Simulation summary

YSbS3 (space group Pnma)
functional: DFT (r2SCAN)
calculated least direct gap: 1.78 eV

N3O10RbTi (space group P21)
functional: hybrid DFT (HSE06)
calculated least direct gap: 4.17 eV
calculated band gap with spin-orbit coupling: 4.17 eV

BaF6Te (space group P21/c)
functional: hybrid DFT (HSE06)
calculated least direct gap: 6.57 eV

beta-Mg3As2 (space group P-3m1)
functional: hybrid DFT (HSE06)
calculated least direct gap: 1.77 eV
experimental value: Mg3As2 (cubic, Ia-3): band gap 2.6 eV

ordered Sn0.5Ge0.5S (space group R3m)
functional: hybrid DFT (HSE06)
calculated least direct gap: 2.25 eV

AgScTe2 (space group P3m1)
functional: hybrid DFT (HSE06)
calculated least direct gap: 1.84 eV
density: 5.77 g/cm³
energy above competing phases: 28 meV/atom

CaSnN2 (space group R-3m)
functional: HSEsol
calculated least direct gap: 3.11 eV
density: 6.13 g/cm³
energy above competing phases: -89 meV/atom
experimental value: band gap 2.3 eV (UV-vis diffuse reflectance)

Ca2O4Ti (space group I4/mmm)
functional: B3LYP
calculated least direct gap: 4.05 eV
density: 3.61 g/cm³
energy above competing phases: 111 meV/atom